Computed values

LiInBr₂I₂ (P2/m, #10) by PBE+D3(BJ) => theoretical minimum direct band gap 1.647 eV
Janus PtSSe (P3m1), sheet, 2 layers by DFT (PBE) => theoretical minimum direct band gap 0.939 eV
potassium tetrafluoroaluminate, (100)-oriented slab, ~7 Å thick, indexed on the ordered crystal's axes by HSEsol => theoretical minimum direct band gap 8.507 eV
MgBeO₂ (P3m1, #156) by DFT-LDA => theoretical minimum direct band gap 4.465 eV
GeBi₂Te₄ (R3̄m, #166), ultrathin sheet, 2 monolayers by HSE06 hybrid DFT => theoretical minimum direct band gap 0.989 eV; vs experiment: bulk GeBi2Te4 (R-3m): band gap 0.2 eV
β-germanium nitride, (0001)-oriented surface, film 6.2 angstroms in thickness by HSE06@PBE => theoretical minimum direct band gap 2.404 eV
Ga₂AlAs₃ (Imm2, #44), (010)-oriented surface, film 18.3 angstroms in thickness by HSE06@PBE => theoretical minimum direct band gap 1.726 eV
anticotunnite sodium sulfide by DFT (PBEsol) => theoretical minimum direct band gap 2.163 eV
SnPb₃O₄ (I4mm, #107), ultrathin sheet, 1-layer by rev-vdW-DF2 => theoretical minimum direct band gap 2.239 eV
GaAlN₂ (Pmn2₁, #31), (100)-oriented surface, film 7.9 angstroms in thickness by HSE06@PBE => theoretical minimum direct band gap 3.338 eV
wurtzite GaSb (P63mc), (10-10) surface, 3.7 Å film by DFT-LDA => theoretical minimum direct band gap 1.550 eV; vs experiment: GaSb (P63mc): band gap 0.84 eV (nanostructure, monochromated valence EELS onset)
PbSb2O6-type calcium metaantimonate, (112̄0)-oriented surface, film 5.3 angstroms in thickness by DFT (PBEsol) => theoretical minimum direct band gap 1.883 eV